Calculated properties

We ran DFT-PBEsol on MgZr2O5 (magnesium zirconium oxide) (space group Cmcm) (biaxially strained by +1.5% in the (001) plane, cell otherwise fixed) and found that its nearest-neighbor distance averaged over all atoms is 2.044 Å, its shortest center-to-vertex distance in the Mg coordination polyhedron is 2.032 Å and its longest Mg–neighbour distance in the first coordination sphere is 2.272 Å.

When LaYV2O6 (lanthanum yttrium vanadium oxide) (space group P-3m1) is calculated with SevenNet-l3i5 (machine-learned potential), the atomic volume is 14.0 A^3/atom.

When Ti8Si5Ge3 (space group P2/m) (+1% uniaxial strain along [001]) is calculated with DFT-PBEsol, the atomic volume is 14.8 A^3/atom.

When TiCo2Ta (space group P4/mmm) is calculated with MACE-MPA-0 (machine-learned potential) (remark: not the ground state), the atomic volume is 13.9 A^3/atom.

We ran DFT-PBE on copper indium selenide (CuInSe2) (space group P-4m2) (+3% axial strain in the [001] direction) and found that its min. optical phonon freq. at Γ (imag. as negative) is 53.60 1/cm.

When W2MoReS8 (tungsten molybdenum rhenium sulfide) (space group P-6m2) (sheared by +4.5% between the [1-100] and [0001] axes) is calculated with GFN1-xTB (tight binding) (remark: doubtful: it relaxed to a cell whose proportions differ from the given one's by over 8%), the N(E) within ~0.4 eV of E_F is 0.207 states/eV per atom, the strain energy is 0.850 meV per atom and the shear stress is 0.291 GPa.

We ran DFT-PBE on indium manganite (MnInO3) (space group R3) (pressure: 4 GPa) and found that its largest local magnetic moment (spin contribution) is 4.237 μB. Experimentally, MnInO3 (hexagonal manganite, P63cm) at ambient pressure has an ordered moment of 3.25 μB (for Mn, 1.5 K, neutron powder diffraction).

When Mn2SbPb (space group P-6m2) is calculated with DFT-PBE, the calculated density is 8.530 g cm⁻³, the nearest-neighbor distance averaged over all atoms is 2.780 Å, the a is 4.137 Å, the unit cell dimension c is 5.762 Å and the Pb-site bond length averaged over the 6 nearest neighbours is 2.808 Å.

When PtCoNi2Ge2Si2 (space group Pm) is calculated with DFT (LDA) (remark: doubtful: it includes the strain energy of another functional's geometry), the formation enthalpy is -0.50 eV/atom.

We ran DFT-PBE on SrRuO3 (space group I4/mcm) (-1.6% biaxial strain in the (100) plane) and found that its unit cell dimension c is 7.904 Å, its calculated density is 6.449 g cm⁻³, its nearest-neighbor distance averaged over all atoms is 2.098 Å, its shortest center-to-vertex distance in the O coordination polyhedron is 1.976 Å, its longest O–neighbour distance in the first coordination sphere is 1.998 Å and its out-of-plane strain ε_⊥ for the (100) orientation is 1.524 %. Experimentally, unstrained SrRuO3 (orthorhombic perovskite, Pnma) has a density of 6518 kg/m³.

When Ta2NbN3 (space group R32) (+1.6% biaxial strain in the (10-10) plane) is calculated with DFT (LDA), the unit cell dimension c is 8.693 Å, the calculated density is 12.80 g cm⁻³, the nearest-neighbor distance averaged over all atoms is 2.216 Å, the shortest center-to-vertex distance in the Nb coordination polyhedron is 2.224 Å, the longest Nb–neighbour distance in the first coordination sphere is 2.244 Å and the out-of-plane strain ε_⊥ for the (10-10) orientation is -0.899 %.

When Cu3Au-type PtNi3 is calculated with DFT-r2SCAN, the computed E_g is 0.00 eV.